{"formula": "NbC", "sg": "P6_3/mmc, hexagonal", "xc": "GGA-PBEsol", "density [g/cm³]": 7.928, "mean distance to the nearest neighbour [Å]": 2.224, "lattice constant a [Å]": 3.094, "lattice constant c [Å]": 5.301, "mean distance from the C site to its 6 nearest neighbours [Å]": 2.224, "expt.": "NbC (face-centred cubic, Fm-3m): density 7.85 g/cm³"}
{"formula": "CsCl-type IrAl", "case": "-1% (001) biaxial strain", "xc": "r²SCAN", "lowest optical phonon at the zone centre (negative if imaginary) [cm⁻¹]": 298.3}
{"formula": "ZrSiC2", "sg": "R3m, rhombohedral", "case": "pressure: 20 GPa", "xc": "r²SCAN", "change in volume [%]": -9.595}
{"formula": "SbAlN2", "sg": "R-3m, rhombohedral", "xc": "BLYP", "density of states within about 0.2 eV of the Fermi level [states/eV per atom]": 0.125}
{"formula": "ScAlN2", "sg": "R-3m, rhombohedral", "xc": "PET-OMAD-S (machine-learned potential)", "shear modulus (Hill average) [GPa]": 147.5, "Young's modulus (Hill average) [GPa]": 363.4, "elastic constant C11 [GPa]": 449.0, "elastic constant C12 [GPa]": 127.2, "elastic constant C13 [GPa]": 97.33, "elastic constant C33 [GPa]": 488.4}
{"formula": "SrSi2", "sg": "P-3m1", "xc": "WC", "bulk modulus [GPa]": 58, "expt.": "SrSi2 (SrSi2 type, P4332): bulk modulus 50.3 GPa"}
{"formula": "Cs2AgSbCl6 double perovskite", "xc": "GGA-PBEsol", "volume [Å³ per atom]": 29.5, "expt.": "volume 30.32 Å³/atom (213 K, diffraction)"}
{"formula": "cuprite Cu2O", "case": "-1.5% (001) biaxial strain", "xc": "WC", "volume [Å³ per atom]": 12.7, "expt.": "unstrained Cu2O (Pn-3m): volume 12.96 Å³/atom (diffraction)"}
{"formula": "L11 PtCu", "sg": "R-3m", "case": "+4.5% uniaxial strain along [0001]", "xc": "LDA", "lowest optical phonon at the zone centre (negative if imaginary) [cm⁻¹]": 94.96}
{"formula": "Pd", "sg": "Fm-3m", "case": "+2.25% biaxial strain in the (001) plane", "xc": "WC", "density of states within about 0.2 eV of the Fermi level [states/eV per atom]": 2.105, "mean Fermi velocity [10⁵ m/s]": 2.989, "Drude plasma energy (mean over directions) [eV]": 7.386, "Drude plasma energy (in the basal plane) [eV]": 7.402, "Drude plasma energy (along c) [eV]": 7.356, "resistivity times mean free path, ρλ (mean over directions) [10⁻¹⁶ Ω m²]": 4.150, "expt.": "unstrained Pd (Fm-3m): plasma energy 6.5 eV (crystalline, Drude range up to 0.16 eV, damping 0.16 eV, optical), plasma energy 5.5 eV, plasma energy 5.67 eV (from infrared Drude fit, optical)"}
{"formula": "B2AsN", "sg": "P-4m2, tetragonal", "xc": "GGA-PBEsol", "remark": "without LO-TO splitting", "highest zone-center phonon [cm⁻¹]": 838}
{"formula": "TiVC2", "sg": "P4/mmm", "xc": "LDA", "density of states within about 0.2 eV of the Fermi level [states/eV per atom]": 0.413, "mean Fermi velocity [10⁵ m/s]": 4.423}